crystal, symmetry, theory, result, experimental value
Cu₂TiIn, P6₃/mmc, r2SCAN meta-GGA, volume per atom 15.4 Å³/atom, Cu2TiIn (Fm-3m): volume = 15.05 Å³/atom (diffraction)
SnTa3S6, P63/mcm, r2SCAN meta-GGA, bulk modulus B 70 GPa, -